Calculated properties

| Compound | Space group | Case | measured | Functional | Remark | Result |
|---|---|---|---|---|---|---|
| monoclinic BaCaLaNbO6 | Cm | - | - | PBEsol | - | average electron effective mass 1.62 m_0 |
| α-AgGaO2 | R-3m | -3% uniaxial strain along [1-100] | unstrained AgGaO2 (3-layer polytype, R-3m): a = 2.989, c = 18.534 Å (powder) | PBEsol | - | c 18.62 Å; theoretical density 7.401 g/cm³; mean distance to the closest neighbouring atom 1.993 Å; shortest Ga nearest-neighbour distance 1.963 Å; longest Ga–X distance (X = first-shell neighbor) 2.002 Å; average lateral strain 0.744 % |
| L12 Pd3V | - | +2.4% biaxial strain in the (111) plane | - | HSE06 | not the ground state | density of states within about 0.2 eV of the Fermi energy 0.390 states/eV per atom; spin polarization near E_F 11.29 %; max. atomic spin moment m_s 1.929 μB; strain energy -2.828 meV atom⁻¹; half-trace of the in-plane stress tensor (compression negative) 7.476 GPa |
| tetragonal As2IrRuSr | I-4m2 | - | - | r²SCAN | - | heat of formation -0.8 eV atom⁻¹ |
| Ti2Sn | Cmmm | - | - | WC | - | density of states within about 0.2 eV of the Fermi energy 1.107 states/eV per atom |
| Nb2ReZn | P4/mmm | - | - | r2SCAN+rVV10 | - | density of states within about 0.2 eV of the Fermi energy 0.628 states/eV per atom; avg. Fermi velocity v_F 3.948 10⁵ m/s |
| rhombohedral GaIn4P3Sb2 | R3m | at 2 GPa | - | HISS | - | average volume per atom 27 Å³ per atom |
| tetragonal Mg2N2Zn | I4/mmm | -2% uniaxial strain along [100] | - | TM | - | strain energy 4.038 meV atom⁻¹; uniaxial tensile stress (negative in compression) -5.294 GPa |